How well do first-principles methods describe RbBO2 (R-3c)?

Formation energy
- calculated, revTPSS: -2.26 eV/atom
- calculated, revPBE: -2.166 eV/atom
- calculated, r2SCAN: -2.44 eV/atom
- calculated, r2SCAN+rVV10: -2.475 eV/atom
- calculated, HSEsol: -2.386 eV/atom
- calculated, PBEsol: -2.311 eV/atom
- calculated, PBE: -2.268 eV/atom
- calculated, rVV10: -2.405 eV/atom
- calculated, PBE0: -2.346 eV/atom
- calculated, B3LYP: -2.483 eV/atom
- calculated, revPBE+D3: -2.246 eV/atom
- calculated, r2SCANh: -2.452 eV/atom
- calculated, LDA: -2.524 eV/atom
- calculated, HSE06: -2.343 eV/atom
- expt.: -971 kJ/mol, or -2.516 eV/atom (formation enthalpy, 298 K)

Lattice constant c
- calculated, PBE: 8.046 Å
- calculated, HSE06: 7.912 Å
- calculated, PBEsol: 7.739 Å
- calculated, r2SCAN: 7.727 Å
- calculated, LDA: 7.392 Å
- calculated, rVV10: 7.58 Å
- calculated, vdW-DF3-opt2: 7.55 Å
- calculated, BLYP: 8.252 Å
- calculated, rev-vdW-DF2: 7.604 Å
- calculated, PBE0: 7.922 Å
- calculated, r2SCANh: 7.725 Å
- calculated, vdW-DF2: 7.811 Å
- calculated, HSE06+D3: 7.539 Å
- calculated, revPBE: 8.407 Å
- expt.: 7.78 Å
- expt.: 7.743 Å (293 K, diffraction)

Lattice constant a
- calculated, vdW-DF-cx: 13.22 Å
- calculated, r2SCAN+D4: 13.17 Å
- calculated, PBE: 13.29 Å
- calculated, B3LYP: 13.27 Å
- calculated, vdW-DF2: 13.39 Å
- calculated, r2SCAN: 13.18 Å
- calculated, HSE06+D3: 13.12 Å
- calculated, LDA: 12.93 Å
- calculated, PBEsol: 13.11 Å
- calculated, r2SCAN0: 13.12 Å
- calculated, revPBE: 13.48 Å
- calculated, revPBE+D3: 13.35 Å
- calculated, PBE0: 13.2 Å
- calculated, HSE06: 13.18 Å
- expt.: 13.157 Å (293 K)
- expt.: 13.21 Å

Volume
- calculated, LDA: 14.86 Å³/atom
- calculated, PBE0: 16.59 Å³/atom
- calculated, optB86b-vdW: 15.9 Å³/atom
- calculated, PBEsol: 16 Å³/atom
- calculated, rVV10: 16.01 Å³/atom
- calculated, r2SCAN+D4: 15.9 Å³/atom
- calculated, HSE06: 16.53 Å³/atom
- calculated, r2SCAN: 16.13 Å³/atom
- calculated, PBE: 17.11 Å³/atom
- calculated, PBE+D3: 16.26 Å³/atom
- calculated, revPBE: 18.39 Å³/atom
- calculated, HSE06+D3: 15.6 Å³/atom
- calculated, vdW-DF-cx: 15.99 Å³/atom
- calculated, vdW-DF2: 16.84 Å³/atom
- expt.: 16.12 Å³/atom (293 K, diffraction)